Computed values

- Pb<sub>5</sub>(PO<sub>4</sub>)<sub>3</sub>I [P6<sub>3</sub>/m]: r2SCAN nearest neighbours (P–O) 1.53 Å, nearest neighbours (Pb–O) 2.36 Å, nearest neighbours (Pb–I) 3.33 Å
- C<sub>20</sub>H<sub>17</sub>GeN [P-1]: r2SCAN+rVV10 electrons per atom (filled shells, N 2p) 3.5, band centre from the valence band top (filled shells, N 2p) -2.50 eV, electrons per atom (filled shells, H 1s) 0.7, band centre from the valence band top (filled shells, H 1s) -5.00 eV, electrons per atom (filled shells, Ge 4s) 1.0, band centre from the valence band top (filled shells, Ge 4s) -8.48 eV
- Rb<sub>3</sub>La<sub>2</sub>AcTe<sub>6</sub> (rubidium lanthanum actinium telluride) [C2/m]: r2SCAN+rVV10 shifted to the HSE06 gap calculated onset above band gap 0.47 eV, onset of direct absorption at 10 per μm 2.92 eV, direct absorption at 589 nm 0.00 per μm, efficiency of an ideal solar cell 0.5 μm thick by direct absorption 5.8 %
- La<sub>3</sub>PdGe<sub>3</sub> (lanthanum palladium germanide) [Imm2]: r2SCAN (remark: metallic, and in good metals electrons carry most of the heat) bulk over shear modulus 2.51, longitudinal sound speed 3.96 km/s, transverse sound speed 2.02 km/s, mean sound speed 2.26 km/s, Debye temperature 229 K, minimum lattice thermal conductivity 0.51 W/(m K)
- Ba8Ga2Sn [C2/m]: r2SCAN volume 44.3 Å³ per atom
- intermetallic MgPd<sub>2</sub>Au<sub>6</sub> [P4<sub>2</sub>/mnm]: r2SCAN mean Bader charge (Mg) 1.65 e, mean Bader charge (Pd) -0.15 e, mean Bader charge (Au) -0.22 e
- CaGaF<sub>5</sub> (calcium gallium fluoride) [C2/c]: r2SCAN formation energy -3.48 eV per atom
- YInBr4 [C2/m]: r2SCAN+rVV10 nearest neighbours (Y–Br) 2.75 Å, nearest neighbours (In–Br) 3.27 Å
- Cs<sub>3</sub>Sc<sub>2</sub>NpS<sub>6</sub> (cesium scandium neptunium sulfide) [C2/m]: r2SCAN+rVV10 largest spin moment within a sphere 3.58 μB
- CrAmTeO6 [P-31c]: r2SCAN+U shifted to the HSE06 gap refractive index at 589 nm (across c) 1.99, refractive index at 589 nm (along c) 1.96
- α-MgSO<sub>4</sub>: r2SCAN bulk modulus 77 GPa [observed: bulk modulus = 64.11 GPa (neutron powder diffraction to 6.4 GPa at room temperature)]
- Ac<sub>4</sub>IrBr<sub>5</sub> (actinium iridium bromide) [Immm]: r2SCAN+rVV10 volume 34.7 Å³ per atom
- LiAgTcF6 [P-31c]: r2SCAN mean Bader basin volume (Li) 3.0 Å³, mean Bader basin volume (Ag) 20.1 Å³, mean Bader basin volume (Tc) 10.6 Å³, mean Bader basin volume (F) 14.9 Å³
- KBeScS<sub>3</sub> (potassium beryllium scandium sulfide) [Cmcm]: r2SCAN formation energy -1.75 eV per atom
- intermetallic V<sub>5</sub>Mo<sub>2</sub>Cr [Pbam]: r2SCAN nearest neighbours (V–Mo) 2.50 Å, nearest neighbours (V–Cr) 2.52 Å, nearest neighbours (V–V) 2.52 Å
- Ag<sub>3</sub>PbCl<sub>2</sub>F<sub>6</sub> [C2/m]: r2SCAN nearest neighbours (Pb–F) 2.08 Å, nearest neighbours (Ag–F) 2.42 Å, nearest neighbours (Ag–Cl) 2.48 Å
- Zr<sub>2</sub>N (zirconium nitride) [P4<sub>2</sub>/mnm]: r2SCAN colour CIELAB (L*) 72, colour CIELAB (a*) -1, colour CIELAB (b*) 2, colour CIELAB (C*) 2
- Sr<sub>2</sub>Pd<sub>4</sub>GeAs<sub>3</sub> [P-4m2]: r2SCAN mean Bader basin volume (Sr) 18.1 Å³, mean Bader basin volume (Pd) 20.2 Å³, mean Bader basin volume (Ge) 18.6 Å³, mean Bader basin volume (As) 21.1 Å³
- HfPSe [Immm]: r2SCAN elastic constant (C11) 185 GPa, elastic constant (C12) 41.7 GPa, elastic constant (C13) 67.0 GPa, elastic constant (C22) 316 GPa, elastic constant (C23) 69.1 GPa, elastic constant (C33) 217 GPa
- intermetallic ThPd<sub>6</sub>Hg [P4/mmm]: r2SCAN interband ε2 (3 eV) 17, interband ε2 (5 eV) 7.9
- C20H24CuN2O4 [P-1]: r2SCAN+rVV10 volume 8.4 Å³ per atom
- Pt<sub>7</sub>Sb (platinum antimonide) [Fm-3m]: r2SCAN elastic constant (C11) 273 GPa, elastic constant (C12) 222 GPa, elastic constant (C44) 39.7 GPa
- Tl₂Sc₂UTe₆ [No. 12]: r2SCAN+rVV10 field gradient Vzz (Tl) -4.71 ×10²¹ V/m², field gradient's asymmetry (Tl) 0.15, field gradient Vzz (Sc) -0.44 ×10²¹ V/m², field gradient's asymmetry (Sc) 0.75, quadrupole coupling size (Sc) 2.35 MHz, highest NQR line (Sc) 0.473 MHz
- ScFeIn5 [P4/mmm]: r2SCAN nearest neighbours (Fe–In) 2.72 Å, nearest neighbours (In–In) 2.98 Å, nearest neighbours (Sc–In) 3.16 Å
- YCo3Ni2 [P6/mmm]: r2SCAN site moments (Y) -0.19 μB, site moments (Co) 1.87 μB, site moments (Ni) 0.59 μB
- LaNiGaN (lanthanum nickel gallium nitride) [P4/nmm]: r2SCAN electrons per atom (filled shells, Ga 4s) 1.2, band centre from the Fermi level (filled shells, Ga 4s) -6.58 eV, electrons per atom (filled shells, Ga 4p) 2.0, band centre from the Fermi level (filled shells, Ga 4p) -2.94 eV, electrons per atom (filled shells, N 2p) 4.0, band centre from the Fermi level (filled shells, N 2p) -3.03 eV
- MgZnMoO<sub>4</sub> (magnesium zinc molybdenum oxide) [Imma]: r2SCAN+U largest spin moment within a sphere 1.06 μB, mean spin splitting in the top 1 eV of filled states 0.039 eV, mean spin splitting in the bottom 1 eV of empty states 0.002 eV, best other order less best altermagnet 0.1 meV per magnetic atom
- MgMnGeO<sub>4</sub> [Imma]: r2SCAN+U nearest neighbours (Ge–O) 1.85 Å, nearest neighbours (Mg–O) 1.96 Å, nearest neighbours (Mn–O) 2.12 Å
- intermetallic TiRhPdCu [F-43m]: r2SCAN absorption of a small sphere in water (400 to 700 nm) 9.0 μm²/μm³, absorption of a small sphere in water (700 to 1350 nm) 4.1 μm²/μm³
- LiClF [P-1]: r2SCAN+rVV10 quadrupole coupling size (Cl) 107 MHz, highest NQR line (Cl) 53.4 MHz, field gradient Vzz (F) 0.95 ×10²¹ V/m², field gradient's asymmetry (F) 0.57
- HfB<sub>12</sub> (hafnium boride) [Fm-3m]: r2SCAN mean Bader basin volume (Hf) 11.8 Å³, mean Bader basin volume (B) 7.4 Å³
- ordered CdTe<sub>0.5</sub>Se<sub>0.5</sub> [R3m]: r2SCAN+rVV10 shear modulus 13.9 GPa, Young's modulus 37.9 GPa, Poisson ratio 0.37, density 5.70 g/cm³, hydrostatic bulk modulus 47.3 GPa, universal anisotropy index 1.2